PBEsol predicts that CsMgCuSe2 (Cmme) has a mean electronic relative permittivity of 5.119 and a long-wavelength refractive index (mean over directions) of 2.263.

LDA gives chalcopyrite magnesium silicon phosphide (I-42d, #122) (remark: doubtful) a mean electronic relative permittivity of 8.887 and a long-wavelength refractive index (mean over directions) of 2.981. Experimentally, MgSiP2 (I-42d) has an electronic permittivity of 7.622 (single crystal, along c, ellipsometry).